Simulation summary

Calculations on TaSiGe2 (R3m, #160) with DFT-PBEsol yield a V/N of 22.6 Å^3/atom.

With DFT-PBE, we obtain for Mg3BiH3 (Pm-3m) a V/N of 21.7 Å^3/atom.

Calculations on AlInO3 (Imma, #74) with DFT-PBEsol yield a V/N of 10.0 Å^3/atom.

With PET-OMat-S (machine-learned potential), we obtain for ordered Zr0.25Ti0.75Si0.75Ge0.25 (Pm, #6) ((001) biaxial strain, ε = +0.8%) a V/N of 16.2 Å^3/atom.

Calculations on Pb4Pd (Ccce, #68) (ε_[010] = +0.5%, uniaxial) with MACE-MPA-0 (machine-learned potential) yield a V/N of 28.6 Å^3/atom.

With MACE-MPA-0 (machine-learned potential), we obtain for PdIrMn2 (C2/m, #12) a V/N of 14.5 Å^3/atom.

With PET-OMat-S (machine-learned potential), we obtain for Ga3In2Y3 (P-6m2, #187) a V/N of 25.2 Å^3/atom.

With DFT-PBE, we obtain for ScGaN2 (P3m1) a V/N of 10.7 Å^3/atom.

Calculations on InGa5P4As2 (Cm, #8) with PET-OMat-S (machine-learned potential) yield a V/N of 22.7 Å^3/atom.

In experiments on unstrained Li2SO4 (P21/c), the volume is 11.70 Å³/atom (diffraction). Calculations on beta-dilithium sulfate (ε_[010] = -1.5%, uniaxial) with MACE-MPA-0 (machine-learned potential) yield a V/N of 12.4 Å^3/atom.

Calculations on potassium diiodoargentate(I) (P-3m1, #164) with PBE+D4 yield a V/N of 34.4 Å^3/atom.

Calculations on Al2PAs (R3m) with DFT-PBE yield a V/N of 22.2 Å^3/atom.

With Stillinger-Weber (force field), we obtain for Zn3SeTe2 (Cmc21, #36) a V/N of 26.5 Å^3/atom.

Calculations on ordered MoSe0.25Te1.75 (P3m1, #156) (ε_[1-100] = +1%, uniaxial) with rev-vdW-DF2 yield a V/N of 25.1 Å^3/atom.

Calculations on In2GaAlO6 (R3) (+1% biaxial strain in the (11-20) plane) with DFT-PBEsol yield a V/N of 11.0 Å^3/atom.

Calculations on ordered NbZr0.5Ti0.5O4 (Pmm2, #25) with DFT-PBEsol yield a V/N of 10.3 Å^3/atom.

Calculations on Hf2ZrNbO8 (C222) with DFT-PBE yield a V/N of 14.1 Å^3/atom.

Calculations on Bi2ZnCa2 (Ibam, #72) with DFT-PBE yield a V/N of 30.5 Å^3/atom.

In experiments on MgBaC2O6 (R32), the volume is 12.21 Å³/atom (diffraction). With PET-OMAD-S (machine-learned potential), we obtain for norsethite MgBaC2O6 (R-3c, #167) a V/N of 12.2 Å^3/atom.

Calculations on ReMo2WS8 (P3m1, #156) ((0001) biaxial strain, ε = +1.5%) with PBE+D3(BJ) yield a V/N of 17.6 Å^3/atom.

Calculations on NiFeP (P-62m, #189) with PET-OMat-S (machine-learned potential) yield a V/N of 11.0 Å^3/atom.

Calculations on TmFeSn2 (Immm) with DFT-PBE yield a V/N of 21.9 Å^3/atom.

Calculations on Pb2Si4C3Ge3 (P3m1) with rev-vdW-DF2 yield a V/N of 17.2 Å^3/atom.

Experimentally, HfO2 (P21/c) has a volume of 11.53 Å³/atom (diffraction). Calculations on hafnium(IV) oxide (Pca21, #29) with DFT-PBE yield a V/N of 11.4 Å^3/atom.